Simulation summary

Q: What does r2SCAN+rVV10 give for the (10-10) surface of wurtzite GaAs (space group P63mc)?
A: The ionization potential (IP) is 5.1 eV.
Experimentally, GaAs (F-43m) has an ionisation energy of 5.47 eV (vacuum-cleaved surface).

Task: estimate the DFT (r2SCAN) result for Mn2FeRh2Pd2Pb (space group Pmmn).
Answer: magnetic moment per atom 0.0 μB per atom

Task: estimate the hybrid DFT (HSE06) result for potassium dititanate (space group C2/m, #12).
Answer: ΔEf -2.8 eV/atom

Q: What does hybrid DFT (HSE06) give for GdPaO4 (space group I41/amd, #141) (remark: the magnetic order is undecided)?
A: The magnetic moment per atom is 0.0 μB per atom.

Task: estimate the hybrid DFT (HSE06) result for β-gallium(II) telluride.
Answer: calculated Eg^dir 1.48 eV
In the lab, GaTe (P63/mmc) shows a smallest direct gap of 1.45 eV (film, optical transmission).

Q: What does DFT (r2SCAN) give for the neutral point defect V_Cu in CuAl (space group Pm-3m, #221)?
A: The change in net spin moment caused by a single vacancy is 0.00 μ_B.

Q: What does hybrid DFT (HSE06) give for HgGa2Se2S2 (space group P-4m2, #115)?
A: The calculated Eg^dir is 1.34 eV and the calculated SOC-corrected band gap is 1.24 eV.

Q: What does DFT-PBEsol give for Y2Pt4GaPb (space group P-3m1)?
A: The bulk modulus K is 136 GPa.